{"formula": "Hf2Al", "sg": "I4/mcm, #140", "xc": "r²SCAN", "mass per unit volume [g/cc]": 10.50, "formation energy with respect to competing phases [meV per atom]": 37, "cohesive energy (E_coh) [eV atom⁻¹]": 5.75, "density of states at the Fermi level [per eV per atom]": 0.87, "measured": "density 10.283 g/cm³ (X-ray)"}
{"formula": "Ca2Th5Si12(0001) surface", "sg": "P6/mmm, #191", "xc": "r2SCAN+rVV10", "WF [eV]": 3.35}
{"formula": "Li3YSb2", "sg": "P-3m1, #164", "xc": "r2SCAN+rVV10", "formation energy per atom [eV atom⁻¹]": -0.97}
{"formula": "SrNiN", "sg": "P4_2/mmc, #131", "xc": "r²SCAN", "mass per unit volume [g/cc]": 5.36, "cohesive energy (E_coh) [eV atom⁻¹]": 4.38}
{"formula": "LiMgCl3", "sg": "R-3", "xc": "r2SCAN+rVV10", "formation energy per atom [eV atom⁻¹]": -2.18}
{"formula": "CaCo2Ge2", "sg": "I4/mmm, #139", "case": "NSP calculation", "xc": "GGA-PBE", "atomic volume [Å3/atom]": 16.4}
{"formula": "Tl2TaOF5", "sg": "Cm, #8", "xc": "r2SCAN+rVV10", "mass per unit volume [g/cc]": 7.91, "cohesive energy (E_coh) [eV atom⁻¹]": 5.07}
{"formula": "Ba2PdH", "sg": "P4/mmm, #123", "xc": "r²SCAN", "remark": "the magnetic order is undecided", "net magnetization [μ_B/atom]": 0.00}
{"formula": "KRhAsF", "sg": "P4/mmm", "xc": "r²SCAN", "mass per unit volume [g/cc]": 4.41, "formation energy with respect to competing phases [meV per atom]": 649, "cohesive energy (E_coh) [eV atom⁻¹]": 3.60, "density of states at the Fermi level [per eV per atom]": 0.45}
{"formula": "NaLaSiSe4", "sg": "P212121", "xc": "r2SCAN+rVV10", "formation energy per atom [eV atom⁻¹]": -1.38}
{"formula": "CsVTeO5", "sg": "P2_1/c, #14", "xc": "r²SCAN", "mass per unit volume [g/cc]": 3.95, "formation energy with respect to competing phases [meV per atom]": -2, "cohesive energy (E_coh) [eV atom⁻¹]": 4.72}
{"formula": "Cd(pyrazine)2SnF6", "xc": "r2SCAN-D4 geometry with van der Waals radii", "pore-limiting diameter [angstrom]": 4.22}
{"formula": "zincblende aluminum antimonide(110) surface", "xc": "HSE06, with the vacuum from r2SCAN+rVV10", "HSE06 depth of the valence band maximum below the vacuum level [eV]": 5.21, "E_vac − E_C (HSE06) [eV]": 3.45, "measured": "ionisation energy 5.22 eV ((110) face), electron affinity 3.6 eV (single crystal, (110) face, 300 K)"}
{"formula": "LaLuCu2(110) surface", "sg": "Fm-3m, #225", "xc": "r²SCAN", "WF [eV]": 2.97}
{"formula": "scheelite-type barium molybdate", "sg": "I4_1/a, #88", "xc": "r²SCAN", "self-trapping energy E_ST for electrons [eV]": 0.87, "energy of the self-trapped electron level below the conduction band edge [eV]": 2.00, "depth of the self-trapped electron level on Mo [eV]": 2.00}
{"formula": "Na2CoIrS4", "sg": "P2/m, #10", "xc": "HSE", "calculated electronic band gap [eV]": 1.55}
{"formula": "BaMgSbF", "sg": "P4/nmm, #129", "xc": "the study of doping limits (r2SCAN+rVV10, against HSE06's band edges)", "p-type pinning level E_pin − E_VBM [eV]": 0.01, "upper limit of the Fermi level under n-type doping, measured down from the CBM [eV]": -0.25}
{"formula": "RbBaBiF6", "sg": "Imm2, #44", "xc": "r²SCAN", "net magnetization [μ_B/atom]": 0.00}
{"formula": "RuSb2Te", "sg": "P-1", "xc": "r2SCAN+rVV10", "atomic volume [Å3/atom]": 25.1}
{"formula": "Sc2BC2(110) surface", "sg": "I4/mmm, #139", "xc": "r²SCAN", "WF [eV]": 3.22}
{"formula": "tetragonal bismuth oxyiodide(001) surface", "xc": "r2SCAN+D4", "surface energy [J/m²]": 0.11}
{"formula": "HfNi2Ge2", "sg": "I4/mmm, #139", "xc": "r²SCAN", "atomic volume [Å3/atom]": 14.4}
{"formula": "BaAgP7", "sg": "P2_1/m, #11", "xc": "r2SCAN+rVV10", "formation energy per atom [eV atom⁻¹]": -0.34}
{"formula": "RbNa2BaH5", "sg": "Amm2, #38", "xc": "the learned potential PET-MAD, at its own relaxed structure and not DFT's", "MLIP-relaxed volume [Å3/atom]": 17.86, "formation energy ΔE_f with structures relaxed and evaluated by a machine-learned interatomic potential [eV atom⁻¹]": -0.378, "MLIP energy above competing phases (MLIP-relaxed structures) [meV per atom]": 26}